First-principles data

1. rhombohedral Al₄GaN₅ (R3m): GGA-PBEsol electron effective mass m* 0.38 m0
2. hexagonal HSeY (P-6m2), +1% (0001) biaxial strain: GGA-PBE strain component in the direction normal to (0001) -0.372 %
3. monoclinic Ir₄Si₄Ta₂TiZr (Pm), -2% (001) biaxial strain: GGA-PBE longest Ti–X distance (X = first-shell neighbor) 3.034 Å, strain component in the direction normal to (001) 1.660 %
4. tetragonal GeO₈SiZn₄ (I-4): SevenNet-l3i5 (machine-learned potential) lowest zone-center optical phonon frequency (negative if imaginary) 96.94 cm-1
5. HgF2 (Fm-3m): GGA-PBEsol cell volume per atom 14.4 Å³/atom [experimental value: volume = 14.17 Å³/atom (diffraction)]
6. GeCrTe3, sheet: GGA-PBEsol computed band gap E_g 0.18 eV
7. tetragonal Au₆BrClCr₂O₈ (P4mm): revTPSS (remark: doubtful: it includes the strain energy of another functional's geometry) enthalpy of formation -0.31 eV per atom
8. rhombohedral AsIn₂Sb (R3m): GGA-PBEsol cell volume per atom 31.4 Å³/atom